DFT results

MgZn<sub>2</sub>Se<sub>3</sub> (space group Cmc2<sub>1</sub>, #36) by hybrid DFT (HSE06) => calculated band gap 2.87 eV
B<sub>4</sub>P<sub>3</sub>Sb (space group P3m1, #156) by HSE12s => calculated band gap 0.53 eV
BeGeSb2 (space group I-42d) by hybrid DFT (HSE06) => calculated band gap 0.55 eV
ZnBiI (space group Cmcm, #63), uniaxially strained by +1.6% along [001] by PBEsol0 (remark: doubtful) => calculated band gap 0.95 eV
Au<sub>3</sub>Zn (space group P4/mmm, #123) by HISS => calculated band gap 0.00 eV
ordered Mg<sub>0.2</sub>Cd<sub>0.8</sub>S (space group I-4m2, #119) by DFT (LDA) => calculated band gap 1.19 eV
2H-YCuO<sub>2</sub> (space group P6<sub>3</sub>/mmc, #194), uniaxially strained by +1.6% along [0001], zero transverse strain by hybrid DFT (HSE06) => calculated band gap 3.99 eV; vs expt.: unstrained YCuO2 (phase not stated): optical gap 3.5 eV
CoNiAl2 (space group Cm), on the lattice of PtNiAl2 by hybrid DFT (HSE06) => calculated band gap 0.00 eV
Sr2NbO4 (space group I4/mmm), at 10 GPa by hybrid DFT (HSE06) => calculated band gap 0.00 eV
ScBiO<sub>4</sub> (space group P2/c, #13) by r2SCAN0 => calculated band gap 3.60 eV
Ba<sub>2</sub>InO<sub>3</sub>Br (space group P4/nmm, #129), -1% isotropic strain within the (001) plane by SOGGA11-X => calculated band gap 5.33 eV
CaYLiS<sub>3</sub> (space group C2/m, #12) by DFT (r2SCAN) => calculated band gap 1.92 eV
KCuTe (space group P-6m2) by GW (G₀W₀@PBEsol) => calculated band gap 1.33 eV
SrMgPdGe<sub>2</sub> (space group I-4m2, #119), +1.5% shear deformation between [100] and [001] by HSE03 => calculated band gap 0.00 eV
MgSnP2 (space group I-42d) by GLLB-SC => calculated band gap 2.59 eV
AgNiP (space group P4/nmm) by hybrid DFT (HSE06) => calculated band gap 0.00 eV
orthorhombic Ta₂NbWRu₂ (space group #65), +3% uniaxial strain along [001] by hybrid DFT (HSE06) => calculated band gap 0.00 eV
Nb<sub>3</sub>Se<sub>2</sub>Te<sub>4</sub> (space group P3m1, #156), at 2 GPa by HISS => calculated band gap 0.00 eV
ZnO (space group P3m1, #156), -2.4% isotropic strain within the (0001) plane by DD-RSH-CAM => calculated band gap 3.81 eV; vs expt.: unstrained ZnO (wurtzite, P63mc): band gap 3.37 eV
W<sub>2</sub>MoSi<sub>2</sub>C<sub>5</sub> (space group P3m1, #156) by PBEsol+DMFT => calculated band gap 0.00 eV
CuBiW2O8 (space group P1), +1% biaxial strain in the (001) plane, other dimensions held by DD-r2SCANH => calculated band gap 2.56 eV; vs expt.: unstrained CuBiW2O8 (P1): band gap 1.97 eV (powder, band-edge photoluminescence)
MgGeN2 (space group R-3m), +3% biaxial strain in the (10-10) plane, other dimensions held by hybrid DFT (HSE06) => calculated band gap 3.22 eV; vs expt.: MgGeN2 (Pna21): band gap 4.28 eV (film, optical transmittance)
V2CPb (space group P63/mmc), on the lattice of V2CSn by hybrid DFT (HSE06) => calculated band gap 0.00 eV
TaTi<sub>5</sub>Rh<sub>2</sub> (space group P-4m2, #115) by hybrid DFT (HSE06) => calculated band gap 0.00 eV